Computed values

compound  space group  case  theory  remark  result  lab value
GaPt7  Fm-3m  -  r²SCAN  doubtful: it includes the strain energy of another functional's geometry  ΔEf -0.23 eV per atom  -
trigonal silicon(IV) oxide  P3₁21  under an applied pressure of 9 GPa  GW (G₀W₀@PBE)  -  calculated Eg 9.21 eV  SiO2 (quartz, P3121) at ambient pressure: band gap 9.0 eV (approximate)
trigonal Al₃P₂As  P3m1  -  GW (G₀W₀@PBE)  -  calculated Eg 2.01 eV  -
orthorhombic ZnBa₂Sb₂  Ibam  +1% biaxial strain in (001), no Poisson relaxation  PET-MAD-S 1.6 (machine-learned potential)  -  strain energy 1.772 meV per atom; average in-plane normal stress (+ tensile, − compressive) 0.764 GPa  -
PbCdSeTe  R3m  +1.5% uniaxial strain along [11-20]  PBEsol  -  strain energy 0.973 meV per atom; uniaxial normal stress (compression negative) 0.773 GPa  -
cubic trizinc diantimonide  Pn3̄m  -  PBEsol  -  average volume per atom 24.2 Å3/atom  -
orthorhombic Sn₂GePb  Pmm2  -  MS2  -  density of states N(E) averaged over approximately EF ± 0.2 eV 0.124 states/eV per atom  -
pyrochroite MnH₂O₂  -  -  rev-vdW-DF2  not the ground state  effective mass of electrons 0.40 m_0  -
CuPt-ordered Ga2PAs  R3m  -  LDA  -  calculated smallest direct gap 0.562 eV  GaP0.5As0.5 (alloy, F-43m): smallest direct gap 2.04 eV (polycrystal, 1e+17 carriers per cm³, 300 K, electroreflectance)
β-indium(II) selenide  -  -  LDA  -  G_VRH 14.58 GPa; polycrystalline Young's modulus (Hill) 37.45 GPa; single-crystal elastic constant C11 70.82 GPa; single-crystal elastic constant C12 23.64 GPa; single-crystal elastic constant C13 13.10 GPa  -
trigonal PtCoRuSi₆  P3m1  -  r²SCAN  doubtful: it includes the strain energy of another functional's geometry  ΔEf -0.37 eV per atom  -
trigonal elemental selenium  P3₂21  -  MACE-MPA-0+D3(BJ) (machine-learned potential)  doubtful: it relaxed to a cell whose proportions differ from the given one's by over 8%  average volume per atom 28.7 Å3/atom  volume 27.10 Å³/atom (diffraction)
trigonal Al₃Ga₂BAs₆  P3m1  -  PET-OMAD-S (machine-learned potential)  -  average volume per atom 21.3 Å3/atom  -
monoclinic Si₂GeO₆  C2  +2.4% biaxial strain in (001), no Poisson relaxation  rev-vdW-DF2  -  calculated Eg 4.69 eV  -
orthorhombic Cd₄PTe₂Br  Pmm2  +1.6% [100] uniaxial strain  PBE  -  hole effective mass (harmonic mean over directions) 0.339 m_0; strain energy 1.120 meV per atom; uniaxial normal stress (compression negative) 0.670 GPa  -
tetragonal SnZnO₂  I4mm  -  MACE-MPA-0 (machine-learned potential)  -  average volume per atom 16.4 Å3/atom  -
gallium monophosphide  -  -  GFN1-xTB (tight binding)  -  Vickers hardness HV from an empirical formula 5.985 GPa; polycrystalline longitudinal sound velocity 5.719 km s⁻¹; polycrystalline transverse sound velocity 3.268 km s⁻¹; Debye temperature from elastic constants 382.8 K  Vickers hardness 960 kgf/mm² (zincblende, single crystal, microhardness, square-based pyramid), longitudinal speed of sound 6.32 km/s (298 K), transverse speed of sound 3.75 km/s, Debye temperature 456 K (zincblende)
cubic diyttrium tricarbide  I4̄3d  -  LAK  -  calculated Eg 0.00 eV  band gap 0 eV (a metal, no gap)
trigonal Zn₂CdS₂Se  P3m1  +2.4% biaxial strain in (0001), no Poisson relaxation  PBEsol  -  hole effective mass (harmonic mean over directions) 0.282 m_0; strain energy 10.14 meV per atom; average in-plane normal stress (+ tensile, − compressive) 3.167 GPa  -
orthorhombic HgSrPBr  Pmm2  +1% [010] uniaxial strain  MACE-MPA-0+D3(BJ) (machine-learned potential)  -  average volume per atom 30.8 Å3/atom  -
rhombohedral ordered MgS₀.₆Se₀.₄  R3m  -  LDA  -  hole effective mass (harmonic mean over directions) 0.714 m_0  -
monoclinic GaAlIn₃N₂As₃  Cm  -  LDA  doubtful: it includes the strain energy of another functional's geometry  ΔEf -0.32 eV per atom  -
orthorhombic ordered Sc₀.₇₅Ga₀.₂₅N  Cmmm  -  GW (G₀W₀@PBE)  -  calculated smallest direct gap 1.435 eV  -
tetragonal CuNaClI  P4/mmm  -  BLYP  -  density of states N(E) averaged over approximately EF ± 0.2 eV 0.123 states/eV per atom  -